Calculated properties

At the TM level, Zr2Co2Ag in Immm (+1.5% biaxial strain in the (001) plane) shows a total magnetic moment per atom of 0.2 μ_B/atom.
According to r2SCAN, CsMgAuSe2 in P2/c has a mean distance between the cesium site and the 12 closest atoms of 3.929 Å.
According to vdW-DF3-opt2, Ba2Zn4Al2SiGe in Amm2 has a volume per atom of 21 Å3/atom.
According to LDA, Y2In2Se5S in Cm (-4.5% [001] uniaxial strain) has a strain energy per atom of 9.675 meV atom⁻¹ and an applied uniaxial stress (σ > 0 for tension) of -2.396 GPa.
At the MACE-MPA-0 (machine-learned potential) level, LaAu2Pt3 in Cmmm shows a Voigt–Reuss–Hill shear modulus of 44.62 GPa, a Young's modulus (Voigt–Reuss–Hill average) of 120.7 GPa, a VRH Poisson's ratio of 0.352, a longitudinal wave velocity of the polycrystalline aggregate of 3.556 km s⁻¹, a polycrystalline shear wave velocity of 1.700 km s⁻¹ and a Debye characteristic temperature from elastic data of 209.5 K.
According to PBEsol, Mg2PbSnS4 in P2/m (remark: doubtful) has a static dielectric constant of 50.
At the r2SCAN level, LiTiPtIn in F-43m shows a volume per atom of 16 Å3/atom.
According to r2SCAN, AlN in F-43m (-1.5% uniaxial strain along [111]) has a volume per atom of 10 Å3/atom. Experimentally, unstrained AlN (P63mc) has a volume of 10.43 Å³/atom (diffraction).
At the MACE-MPA-0 (machine-learned potential) level, TiCrNiAl in F-43m (-2.4% [001] uniaxial strain) shows a lowest q = 0 optical phonon frequency ν_opt (minus sign if imaginary) of 191.0 cm^-1.
At the HISS+SOC level, AlIn2GaO4F4 in Cm shows a volume per atom of 13 Å3/atom.
According to HSE06, Sr2As2O2S3 in C2/m has a theoretical lowest direct band-gap energy E_dir of 1.976 eV.
According to MACE-MPA-0 (machine-learned potential), Hf3Si3N8 in R-3m (remark: without LO-TO splitting) has a highest Γ-point phonon frequency of 826 cm^-1.
At the r2SCAN level, LaLi2InO4 in P-3m1 (remark: doubtful) shows a direction-averaged hole mass mh (harmonic mean) of 1.869 m₀.
At the HSE06 level, Cd4Al3GaAs4O4 in P1 (on the lattice of Mg4Al3GaAs4O4) shows a theoretical lowest direct band-gap energy E_dir of 1.399 eV.
At the HISS level, Hf4AuN2S in P-6m2 shows a N(E) within ~0.2 eV of EF of 0.225 states/eV per atom.
At the PBEsol level, Na2CuNbS4 in I-42m shows a lowest q = 0 optical phonon frequency ν_opt (minus sign if imaginary) of 63.86 cm^-1, a relative permittivity εr (electronic contribution, averaged over directions) of 6.494 and a long-wavelength refractive index n∞ averaged over polarisation directions of 2.548.
At the r2SCAN level, NaIn2I3 in Immm shows a lowest q = 0 optical phonon frequency ν_opt (minus sign if imaginary) of 13.09 cm^-1, a relative permittivity εr (electronic contribution, averaged over directions) of 5.470 and a long-wavelength refractive index n∞ averaged over polarisation directions of 2.339.
At the PBEsol level, Sc2Te in P-3m1 shows a N(E) within ~0.2 eV of EF of 1.553 states/eV per atom, an average Fermi velocity of 1.639 10⁵ m/s, a Voigt–Reuss–Hill shear modulus of 25.31 GPa, a Young's modulus (Voigt–Reuss–Hill average) of 66.53 GPa, an elastic modulus C11 of 97.06 GPa and an elastic modulus C12 of 28.08 GPa.
According to PBEsol, SrCaNBr in R3m has a me* of 0.54 m₀.
According to PBEsol, InAl3PSb3 in R3m (remark: doubtful: the gap is so narrow that the bands may be inverted) has a me* of 0.07 m₀.
At the HISS+SOC level, BaMgOPo in P63mc (ε_biax = +2% in the (0001) plane) shows a volume per atom of 29 Å3/atom.
At the r2SCAN level, YAgSe2 in C2/m (ε_biax = +0.5% in the (010) plane) shows a strain energy per atom of 0.312 meV atom⁻¹ and an average in-plane stress (σxx + σyy)/2 (tensile > 0) of 0.380 GPa.
At the HSE06 level, MgCdPt2In2 in P-4m2 (ε_biax = -1% in the (001) plane) (remark: doubtful) shows a strain energy per atom of 0.920 meV atom⁻¹.
At the PBEsol level, CaGa4P4S in R3m shows a theoretical lowest direct band-gap energy E_dir of 0.929 eV.